Computed values

When C4HN5 in P21/c is calculated with r2SCAN+D4 (remark: without LO-TO splitting), the maximum zone-center phonon frequency (no LO-TO splitting) is 3421 cm^-1.
We ran r2SCAN+rVV10 on kaolinite (Al2Si2O9H4) (remark: without LO-TO splitting) and found that its maximum zone-center phonon frequency (no LO-TO splitting) is 3814 cm^-1. In experiments on Al2Si2O9H4 (P1), the highest zone-centre phonon is 3684 cm⁻¹ (powder, Raman).